Computed values

r²SCAN predicts that TiV3B8 [P6/mmm, No. 191] has a bulk elastic modulus of 287 GPa. r2SCAN+rVV10 predicts that Cu3Nb7O19 [P63/m] has a calculated density of 5.63 g/cc, an energy above the lowest-energy combination of other phases of 33 meV atom⁻¹ and an E_coh of 6.46 eV/atom. Slack's formula on r2SCAN+rVV10's elastic constants gives ordered BeSe0.75S0.25 [P-4m2, No. 115] a lattice thermal conductivity estimated with the Slack equation at room temperature of 19.0 W m⁻¹ K⁻¹. r2SCAN+rVV10 predicts that Rb2MgTe2 [Ibam, No. 72] has a net magnetic moment μ of 0.00 μ_B/atom. r2SCAN+rVV10 predicts that the (20-5) surface of KAg3Te2 [C2/m] (remark: perhaps lowered by a distortion) has a surface energy of 0.41 J m⁻². r²SCAN predicts that Hf5Sn3O [P63/mcm, No. 193] has a plasma frequency anisotropy ωp,mid/ωp,max along the principal axes of 0.60, an integrated solar absorptance A_sol of an optically flat surface of 49 %, a visible light transmittance of a film 10 nm thick of 23 %, a plasmonic quality factor −ε1/ε2 at 633 nm of 0.00, an optical reflectivity at a wavelength of 633 nm of 49 % and a polarised reflectance contrast ΔR at 633 nm of 4 points. ensemble Monte Carlo (on r2SCAN's valleys corrected by HSE06, with an input set by hand) predicts that chalcopyrite BeSiAs2 (bands: hse06, direction: fastest, kelvin: 300, field: 100, length: 50, deformation: 0.7) (remark: with an input chosen by hand) has a peak drift velocity vp of electrons of 1.25 10⁷ cm/s, a field required for 90% of maximum electron velocity of 29 kV/cm, an electron drift velocity reduction from E_peak to 2E_peak of 8 %, an electron drift velocity vd at E = 100 kV/cm of 1.19 10⁷ cm/s, an average electron energy at 100 kV/cm of 0.271 eV and an electron ⟨v⟩ over the first 50 nm travelled at F = 100 kV/cm of 1.56 10⁷ cm/s. r²SCAN predicts that LiFeSiO4 [Pna21, No. 33] has a cell volume per atom of 16.5 Å3/atom. AMSET without the carriers' screening of phonons (r2SCAN's bands fitted to HSE06's, with spin-orbit coupling) gives ordered Cd0.8Zn0.2Se [R3m, No. 160] an n-type carrier mobility at 900 K computed with AMSET of 99 cm2/V·s, a maximum n-type power factor at 900 K (AMSET) of 4.7 μW/(cm K²), a Seebeck coefficient calculated with AMSET at 900 K and an electron concentration of 10¹⁹ cm⁻³ of -185 μV K⁻¹, a maximum n-type thermoelectric figure of merit at 900 K for an assumed κL of 0.33, a μe (AMSET, 900 K, second-best axis) of 102 cm2/V·s and a 1/τ_POP (electrons, pure crystal, 900 K) of 117.9 per ps. r²SCAN gives MnIr8 [I4/mmm, No. 139] a plasma frequency anisotropy ωp,mid/ωp,max along the principal axes of 0.96, an integrated solar absorptance A_sol of an optically flat surface of 24 %, a visible light transmittance of a film 10 nm thick of 9 %, a plasmonic quality factor −ε1/ε2 at 250 nm of 1.27, an optical reflectivity at a wavelength of 250 nm of 70 % and a polarised reflectance contrast ΔR at 250 nm of 1 points. linear response in r2SCAN gives Ni2Ga3 [P-3m1, No. 164] a total EPC strength of 0.18. r²SCAN predicts that BaNb4O5F [P4/mmm, No. 123] has a calculated density of 6.89 g/cc, an energy above the lowest-energy combination of other phases of 45 meV atom⁻¹, an E_coh of 6.57 eV/atom and a Fermi-level density of states of 0.18 per eV per atom. r²SCAN predicts that C40 niobium disilicide has a cell volume per atom of 14.6 Å3/atom. Experiment gives it a volume of 14.60 Å³/atom (diffraction). r²SCAN gives a (0001) slab of Ti6Ga2C [P-3m1, No. 164] a surface energy of 1.91 J m⁻². r2SCAN+U gives Zn3ScMo2O8 [P-1] a calculated electronic band gap of 1.49 eV. r²SCAN predicts that Ca2Cu6As5 [C2/m, No. 12] has a net magnetic moment μ of 0.00 μ_B/atom. r²SCAN predicts that a (11-21) slab of CaMgTl [P-62m, No. 189] has a surface energy of 0.72 J m⁻². r²SCAN gives CuHgTeI [Pmma] a cell volume per atom of 31.8 Å3/atom. HSE gives CuIn3P2Se2 [P-4m2, No. 115] a calculated minimum vertical gap between the valence and conduction bands of 0.90 eV. Meep, on PBEsol gives Sc3Cu4Si4 [Immm] (gap: HSE06, wavelength: 365, period: 100, width: 30, height: 150) a WGP extinction ratio at 365 nm of 30.9 dB and a 365 nm transmittance as a wire-grid polarizer of 65 %. r²SCAN gives Zr3TaN2 [R-3m, No. 166] a cell volume per atom of 15.2 Å3/atom. r²SCAN predicts that the (112) surface of CaNiSn3 [I4mm] (no spin) has a surface energy of 0.63 J m⁻². perturbation theory (r2SCAN) gives Bi3ScS6 [R-3, No. 148] an electronic contribution to the dielectric constant as entered in AMSET of 9.3. r2SCAN+U predicts that CuMg2V2O8 [P21/c, No. 14] has a MFP above which phonons contribute half of κL at room temperature from the Boltzmann transport equation with r²SCAN+U of 55.1 nm and a 4-phonon to total scattering rate ratio τ_4ph⁻¹/τ_tot⁻¹ for heat-carrying modes (phonon BTE, r2SCAN+U, 300 K) of 6.8 %.